{"formula": "Mg₃Ga", "case": "(111) film, ~12 Å thick, outermost Ga replaced by Sn", "xc": "r²SCAN", "E_vac − EF [eV]": 3.72}
{"formula": "clinopyroxene CaFeGe₂O₆", "xc": "HSE", "maximum spin magnetic moment on a single atom [μB]": 3.690, "measured": "ordered moment 4.4 μB (for Fe, 4 K, neutron powder diffraction)"}
{"formula": "YWO₄", "sg": "C2/c", "case": "Ba_Y, 1-in-4 replacement", "xc": "r2SCAN+D3(BJ)-ATM", "electronic density of states near the Fermi level (within about 0.4 eV) [states/eV per atom]": 0.276}
{"formula": "ZnTiN₂", "sg": "I-42d", "case": "neutral Fᵢ, 40-atom simulation cell, with respect to the elemental phases", "xc": "DFT-LDA", "remark": "doubtful: it includes the strain energy of another functional's geometry", "formation energy [eV]": -0.43}
{"formula": "CaMn₄Al₈", "sg": "I4/mmm", "case": "Ni_Mn, doped with 25% nickel", "xc": "HISS", "electronic density of states near the Fermi level (within about 0.4 eV) [states/eV per atom]": 0.285, "spin polarisation in the vicinity of the Fermi level [%]": -31.06, "total magnetic moment per cell [μB]": 11.51, "maximum spin magnetic moment on a single atom [μB]": 4.079}
{"formula": "Rb₅H₃Cl₂", "sg": "C2/m", "xc": "r2SCAN+D4", "mean atomic volume [Å³/atom]": 30.3}
{"formula": "U₂W", "sg": "I4/mmm", "xc": "HSE12s", "electronic density of states near the Fermi level (within about 0.2 eV) [states/eV per atom]": 1.538, "mean Fermi velocity ⟨vF⟩ [10⁵ m/s]": 2.995}
{"formula": "Au2GeSb", "sg": "R-3m", "xc": "r2SCAN+SOC", "remark": "doubtful: it includes the strain energy of another functional's geometry", "formation enthalpy [eV/atom]": 0.07}
{"formula": "Sc₅PSe₄", "sg": "I4/m", "xc": "GGA-PBEsol", "electronic density of states near the Fermi level (within about 0.4 eV) [states/eV per atom]": 0.494}
{"formula": "L12 YPd₃ (111) surface", "sg": "Pm-3m", "case": "11.7-Å-thick slab", "xc": "sX-LDA", "E_vac − EF [eV]": 4.15}
{"formula": "CaMg₅Cu₂ (100) surface", "sg": "Immm", "case": "10.2-Å-thick slab", "xc": "r2SCAN+rVV10", "specific surface energy [J/m^2]": 0.95}
{"formula": "Sc₂HfIn", "sg": "P4/mmm", "case": "Cd_Sc, 1-in-16 replacement", "xc": "GGA-PBEsol", "electronic density of states near the Fermi level (within about 0.4 eV) [states/eV per atom]": 0.890}
{"formula": "Mg₂Cr₂O₇ (110) surface", "sg": "C2/m", "case": "9.9-Å-thick slab", "xc": "GGA-PBEsol", "net spin moment [μ_B/atom]": 0.18}
{"formula": "TiCu₂Al", "sg": "Fm-3m", "case": "Ag_Al, 1-in-8 replacement", "xc": "SevenNet-0 (machine-learned potential)", "ΔE_sub [eV]": 1.01}
{"formula": "LaAuZn2Ge", "sg": "I4mm", "case": "(100) surface, 6.3 Å film", "xc": "GGA-PBEsol", "electronic density of states near the Fermi level (within about 0.2 eV) [states/eV per atom]": 0.545}
{"formula": "YScZnIn (110) surface", "sg": "F-43m", "case": "10.0-Å-thick slab", "xc": "MS1", "remark": "doubtful: it includes the strain energy of another functional's geometry", "specific surface energy [J/m^2]": 1.11}
{"formula": "YZr₂Pt₉", "sg": "P4/mmm", "case": "neutral v_Pt (site 3 of 4), periodic cell with 24 atoms", "xc": "r²SCAN", "electronic density of states near the Fermi level (within about 0.4 eV) [states/eV per atom]": 0.354}
{"formula": "NpIrSn", "sg": "P-62m", "xc": "DFT-LDA", "computed electronic band gap [eV]": 0.00}
{"formula": "Al₅NP₄", "sg": "I-4", "xc": "r²SCAN", "length of lattice vector a [Å]": 8.266, "lattice parameter c [Å]": 5.239}
{"formula": "FrGaSSe", "sg": "P-1", "xc": "GGA-PBEsol", "static k value": 9.1}
{"formula": "rock salt GaTe (001) surface", "case": "11.6-Å-thick slab", "xc": "HSE", "electronic density of states near the Fermi level (within about 0.2 eV) [states/eV per atom]": 0.301}
{"formula": "Cs₂NaAs", "sg": "P6₃/mmc", "xc": "GGA-PBEsol", "remark": "doubtful: it relaxed to a cell whose proportions differ from the given one's by over 8%", "mean atomic volume [Å³/atom]": 38.7}
{"formula": "Ga₈P₂As₃Sb₃", "sg": "P3m1", "xc": "r2SCAN0", "computed largest energy gap near the Fermi level [eV]": 0.804, "computed HOMO-LUMO gap [eV]": 0.804}
{"formula": "BaCaSi (100) surface", "sg": "Pnma", "case": "12.7-Å-thick slab", "xc": "HSE", "conduction band minimum below the vacuum level [eV]": 3.64}